We ran HSE06+D3 on alpha-CF4 and found that its cell volume per atom is 13 A^3/atom. When it is measured, the volume is 13.32 Å³/atom (diffraction). When Zn4S2SeTe [P3m1, trigonal] is calculated with MACE-MPA-0 (machine-learned potential) (remark: without LO-TO splitting), the top zone-centre optical mode is 293 cm-1. When an atomically thin sheet of Nb2S3Te is calculated with DFT-LDA, the DOS within ~0.2 eV of EF is 0.819 states/eV per atom. When CaGeC2O6 [R-3] (on the lattice of CaSnC2O6) is calculated with PBE0-1/3, the threshold energy for strong absorption (10 per micrometer) is 6.599 eV, the reflectance at 589 nm is 7.146 %, the refractive index at a wavelength of 589 nm is 1.730, the absorption index k at 589 nm is 0.000, the refractive index at a wavelength of 193 nm is 2.316 and the absorption index k at 193 nm is 0.005. When UBi2 [Pnma, orthorhombic] is calculated with HSE06 hybrid DFT, the DOS within ~0.4 eV of EF is 0.513 states/eV per atom, the spin polarization near the Fermi level is 27.23 % and the max. atomic spin moment ms is 2.548 Bohr magnetons. When UBi2 (Cu2Sb type, P4/nmm) is measured, the ordered moment is 2.1 μB (for U, neutron diffraction). When LaF3 [P63/m] is calculated with r2SCAN meta-GGA, the VRH shear modulus G is 22.46 GPa, the polycrystalline Young's modulus (Hill) is 59.15 GPa, the elastic tensor component C11 is 62.97 GPa, the elastic tensor component C12 is 42.91 GPa and the elastic tensor component C13 is 37.15 GPa. Experimentally, LaF3 (P-3c1) has a shear modulus of 46 GPa and a Young's modulus of 120 GPa. We ran DFT (PBEsol) on Co4AgAl5 [P4/mmm, tetragonal] and found that its elastic tensor component C13 is 137.5 GPa, its elastic tensor component C33 is 186.3 GPa, its elastic tensor component C44 is 103.5 GPa, its max. atomic spin moment ms is 0.216 Bohr magnetons, its Poisson's ratio (Voigt–Reuss–Hill average) is 0.290 and its aggregate compressional wave velocity VP is 6.413 km/s. We ran DFT (PBEsol) on KHCl2 [R-3m] and found that its elastic tensor component C33 is 23.52 GPa, its elastic tensor component C44 is 1.32 GPa, its Poisson's ratio (Voigt–Reuss–Hill average) is 0.417, its aggregate compressional wave velocity VP is 3.133 km/s, its shear sound speed (polycrystalline) is 1.184 km/s and its elastic Debye temperature θD is 128.2 K.